Calculated properties

Crystal  Space group  Case  Method  Remark  Result  lab value
Ir8Pt  I4/mmm  neutral O interstitial, 27-atom cell  r2SCAN+D3(BJ)  -  near-Fermi-level density of states (DOS, window half-width ≈ 0.4 eV) 0.926 states/eV per atom  -
cubic diamond (C)  -  -  r2SCAN meta-GGA  -  K$_0$ 451 GPa  bulk modulus 442 GPa (diamond)
MgY2Rh4P3  C222  As substituting for P (8-fold site), 1 in 9  DFT (PBEsol)  doubtful: it relaxed to a cell whose proportions differ from the given one's by over 8%  substitution energy E$_{sub}$ 0.14 eV  -
D03 Fe$_3$Ge (110) surface  -  8.0 Å thick layer  HSE06 hybrid DFT  -  theoretical bandgap 0.00 eV  -
Nb$_4$NiInC$_2$ (11$\bar{2}$0) surface  P$\bar{6}$m2, No. 187  4.7 Å thick layer  HISS  -  theoretical bandgap 0.00 eV  -
Co5InRhNi  Pm  -  HSE12s  doubtful: it includes the strain energy of another functional's geometry  energy relative to the composition-weighted average of Co$_5$In$_2$Ni and Co$_5$Rh$_2$Ni in their R3m forms -136.1 meV/atom  -
TbNi2B2C  I4/mmm  (100) surface, 5.2 Å film  DFT (PBEsol)  -  average nearest-neighbour interatomic distance 1.819 Å; extent of the slab's atomic coordinates along the surface normal 3.656 Å; shortest interatomic distance 1.451 Å  -
IrRh  R$\bar{3}$m, No. 166  -  DFT-LDA  -  near-Fermi-level density of states (DOS, window half-width ≈ 0.4 eV) 1.172 states/eV per atom  -
2H-VSe$_2$  -  atomically thin sheet, 2-layer-thick film  rVV10  -  average nearest-neighbour interatomic distance 2.529 Å; separation of the outermost nuclei along the surface normal 9.588 Å; avg. interlayer spacing 6.363 Å  -
Mg3Y2  P4/mmm  (110) surface, 10.5 Å film  HSE06 hybrid DFT  -  near-Fermi-level density of states (DOS, window half-width ≈ 0.2 eV) 0.808 states/eV per atom  -
ordered Mg$_3$In$_{0.75}$Ga$_{0.25}$  P4/mmm, No. 123  neutral indium-on-magnesium antisite (In$_{\mathrm{Mg}}$) (site 3 of 5), 32-atom host supercell, chemical potentials taken from the elemental phases  DFT (PBEsol)  -  defect formation energy -0.05 eV  -
IrNiGe$_2$ (110) surface  Pmc2$_1$, No. 26  9.1 Å thick layer  r2SCAN meta-GGA  -  near-Fermi-level density of states (DOS, window half-width ≈ 0.2 eV) 0.450 states/eV per atom  -
TaPt2S3Se3  P3m1  neutral Ta vacancy, 36-atom cell  DFT-LDA  -  near-Fermi-level density of states (DOS, window half-width ≈ 0.4 eV) 0.270 states/eV per atom  -
MoCrAs$_4$  Cm, No. 8  -  HSEsol  -  cell volume per atom 15.3 A^3/atom  -
WRu$_3$Al$_2$ (101) surface  P4/mmm, No. 123  11.4 Å thick layer  r2SCAN meta-GGA  -  average nearest-neighbour interatomic distance 2.532 Å; extent of the slab's atomic coordinates along the surface normal 10.19 Å; shortest interatomic distance 2.422 Å  -
KNa$_2$Sb  -  slab model of the (110) surface, roughly 8 Å in thickness, outermost Na sites occupied by Li  HISS+SOC  -  valence band maximum below the vacuum level 3.62 eV  -
Ta$_4$Ru$_3$RhGa$_2$Al$_2$  Imm2, No. 44  -  HISS  -  cell volume per atom 14.9 A^3/atom  -
LaAl$_2$Ge$_2$  P$\bar{3}$m1, No. 164  -  PET-OMat-S (machine-learned potential)  -  cell volume per atom 22.8 A^3/atom  volume 22.43 Å³/atom (diffraction)
Cr$_4$Al  -  slab model of the (110) surface, t$_{film}$ ≈ 9 Å, surface ∥ parent {310}_cubic, outermost Cr → Mo  r2SCAN meta-GGA  -  near-Fermi-level density of states (DOS, window half-width ≈ 0.2 eV) 0.731 states/eV per atom  -
Lu$_2$Rh$_5$B$_4$  Fmmm, No. 69  -  HISS+SOC  -  near-Fermi-level density of states (DOS, window half-width ≈ 0.4 eV) 0.217 states/eV per atom  -
SrCuCl$_4$  I4/mcm, No. 140  -  HSE06 hybrid DFT  -  net spin moment 0.17 μ_B/atom  -
Ba$_2$SH$_2$ (11$\bar{2}$0) surface  P$\bar{3}$m1, No. 164  8.9 Å thick layer  HSE06 hybrid DFT  -  extent of the slab's atomic coordinates along the surface normal 6.558 Å; shortest interatomic distance 2.555 Å  -
β′-Mg$_9$Si$_5$  -  lithium substituting for magnesium (Li$_{\mathrm{Mg}}$) (4-fold site), site fraction 1/18  SevenNet-l3i5 (machine-learned potential)  -  substitution energy E$_{sub}$ -0.44 eV  -
CoCu  R$\bar{3}$m, No. 166  -  DFT (PBEsol)  -  formation enthalpy 0.04 eV/atom  -
Ba4SSe3  Pmmm  Te substituting for Se (site 1 of 2), 8.33% Te  HSE06 hybrid DFT  -  theoretical widest DOS gap near the Fermi level E$_F$ 2.761 eV; theoretical HOMO-LUMO gap 2.761 eV  -
HfNiGe$_2$  P4/nmm, No. 129  -  N12  -  near-Fermi-level density of states (DOS, window half-width ≈ 0.4 eV) 0.601 states/eV per atom  -
HfTi$_2$MoN$_4$  P$\bar{3}$m1, No. 164  neutral nitrogen vacancy (V$_{\mathrm{N}}$) (next to 3 Mo and 3 Ti), 32-atom host supercell, chemical potentials taken from the elemental phases  DFT (PBEsol)  -  defect formation energy 3.19 eV  -
ZnInF$_5$  C2/c, No. 15  -  PBEsol0  -  theoretical widest DOS gap near the Fermi level E$_F$ 6.197 eV; theoretical HOMO-LUMO gap 6.197 eV  -
Pt$_3$Ag$_2$  -  slab model of the (0001) surface, roughly 12 Å in thickness, outermost Pt sites occupied by Ni  rev-vdW-DF2  -  near-Fermi-level density of states (DOS, window half-width ≈ 0.2 eV) 1.606 states/eV per atom; degree of spin polarisation around E$_F$ -76.07 %; highest spin moment of any atom 0.572 μ_B  -
Ba$_2$Sr$_3$Pd (100) surface  Immm, No. 71  11.0 Å thick layer  rMS-RPBEl  doubtful: it includes the strain energy of another functional's geometry  surface energy σ 0.41 J/m2  -
BaAl2O4  P6322  Zn substituting for Al, 1 in 12  r2SCAN meta-GGA  -  a 5.213 Å; unit-cell edge length c 8.939 Å; ⟨d⟩ from the doped site to its 4 NNs 1.898 Å; volumetric strain based on volume per atom 0.871 %  -
Ta$_4$In (100) surface  C2/m, No. 12  13.5 Å thick layer  r2SCAN+SOC  -  near-Fermi-level density of states (DOS, window half-width ≈ 0.2 eV) 1.090 states/eV per atom  -